Simulation summary

* SiGe [R-3m], +3% biaxial strain in the (11-20) plane: DFT-r2SCAN (remark: without LO-TO splitting) ω_max(Γ) 476 cm-1 [observed: Si0.5Ge0.5 (diamond-type random alloy, Fd-3m): highest zone-centre phonon = 490 cm⁻¹ (film, 300 K, Raman scattering)]
* YGaAl3N5 [Imm2], +1% biaxial strain in the (100) plane: DFT-r2SCAN (remark: without LO-TO splitting) ω_max(Γ) 787 cm-1